Calculated properties

orthorhombic MoYN3 (Ama2, No. 40); DFT-r2SCAN; volume per atom 14.6 A^3/atom
PtCoAl (Pnma); DFT-r2SCAN (remark: doubtful); ΔE relative to C2/m 57.06 meV per atom
hexagonal Ni3TiGe2 (P6_3/mmc, No. 194), [0001] axis strained uniaxially by -2.4%; DFT-r2SCAN; volume per atom 12.4 A^3/atom
trigonal MoWSSe2Te (P3m1, No. 156), under biaxial strain of +1% in the (0001) plane; BEEF-vdW; volume per atom 22.9 A^3/atom
trigonal Al3Ga5Se5S3 (P3m1, No. 156), [1-100] axis strained uniaxially by +1.5%; r2SCAN+D3(BJ); E_strain 1.538 meV per atom; uniaxial tensile stress (negative in compression) 1.489 GPa
Sr2ZnO3 (P-3m1); DFT-HSE06; heat of formation -2.21 eV/atom
CsSn2Br5 (I4/mcm); DFT-PBEsol (remark: doubtful); electron effective mass 0.40 m₀
orthorhombic CuIn2Sb (Amm2, No. 38); PET-OMat-S (machine-learned potential); frequency of the lowest Γ-point optical mode (negative values denote imaginary frequencies) 49.56 cm^-1
Nb3MoAs6 (Cm), at 9 GPa; DFT-r2SCAN; D(E) averaged from about 0.2 eV below to about 0.2 eV above EF 0.313 states/eV per atom
orthorhombic GeSb2S2Te2 (Imm2, No. 44); PET-OMAD-S (machine-learned potential); heat of formation -0.08 eV/atom
tetragonal ZrSi5C6 (P-4m2, No. 115); DFT-r2SCAN; volume per atom 11.3 A^3/atom
Hf3ZrC2S2 (P-3m1); vdW-DF-cx; D(E) averaged from about 0.4 eV below to about 0.4 eV above EF 0.206 states/eV per atom
BaCu2SiSe4 (I222), +0.8% uniaxial strain along [100]; DFT-PBEsol; E_strain 0.285 meV per atom; uniaxial tensile stress (negative in compression) 0.489 GPa
La8Sb3As2S3 (C2/m), -1% uniaxial strain along [001]; DFT-HSE06; calculated electronic band gap 0.00 eV
monoclinic Cu11Ir (C2/m, No. 12); DFT-PBEsol; D(E) averaged from about 0.4 eV below to about 0.4 eV above EF 0.395 states/eV per atom; G_VRH 60.22 GPa; modulus of elasticity (Hill average) 162.8 GPa; ν_VRH 0.351; isotropic aggregate VP 4.973 km/s; transverse sound velocity vt of the polycrystalline aggregate 2.381 km/s
ZnGaSiN3 (Cc); DFT-HSE06; calculated minimum direct band gap 4.498 eV; median energy of optical excitations 10.12 eV
orthorhombic CuRu3Ti4 (Fmmm, No. 69); DFT-PBEsol; volume per atom 14.1 A^3/atom
CaCu5-type Co5Y; MACE-MPA-0 (machine-learned potential); volume per atom 13.8 A^3/atom; vs observed: volume = 14.06 Å³/atom (diffraction)
orthorhombic Bi9Cd4Sr9 (Pbam, No. 55), under biaxial strain of -1% in the (010) plane; DFT-r2SCAN; maximum first-shell Cd–neighbour separation r_max 3.767 angstrom; strain perpendicular to the (010) plane 0.799 %
MnZnS2 (P3m1), spins ferromagnetic; DFT (LDA); total magnetic moment per atom 1.25 μB/atom
orthorhombic Cd2Mg2CsAs3 (Pmmm, No. 47); DFT-r2SCAN; calculated minimum direct band gap 1.067 eV
Sr2Au10AlGa (P-4m2); SevenNet-0 (machine-learned potential); heat of formation -0.45 eV/atom
HgZn4S2Se3 (R3m), -1.6% biaxial strain in the (10-10) plane; SevenNet-l3i5 (machine-learned potential); E_strain 3.431 meV per atom; direction-averaged in-plane stress σip (positive for tension) -1.471 GPa
monoclinic Co5Ta (C2/m, No. 12); DFT-HSE06; total magnetic moment per atom 1.41 μB/atom
TiSnPt2S8 (C2/m), +1.6% uniaxial strain along [001]; HSEsol; calculated electronic band gap 1.17 eV
orthorhombic CuRhCe2Ge4 (Amm2, No. 38); vdW-DF2; D(E) averaged from about 0.2 eV below to about 0.2 eV above EF 1.602 states/eV per atom; spin polarisation of the electronic states near the Fermi level 63.53 %; maximum local spin moment 0.589 Bohr magnetons
Co2Cu3 (R-3m); r2SCAN+rVV10; heat of formation 0.05 eV/atom
Cu4LiAl (C2/m); DFT-r2SCAN; Debye temperature ΘD from the average sound velocity 380.0 K
monoclinic SnTiS2Se2 (Cm, No. 8); r2SCAN+D3(BJ); heat of formation -0.91 eV/atom
trigonal MnHgSeTe (P3m1, No. 156); SevenNet-0 (machine-learned potential) (remark: without LO-TO splitting); top zone-centre optical mode 185 cm^-1
filled skutterudite Ru4CaSb12; PET-OMat-S (machine-learned potential); isotropic aggregate VP 4.233 km/s; transverse sound velocity vt of the polycrystalline aggregate 2.256 km/s; Debye temperature ΘD from the average sound velocity 258.8 K
SrCaFeN2 (C2/m); DFT-PBEsol (remark: not the ground state); total magnetic moment per atom 0.40 μB/atom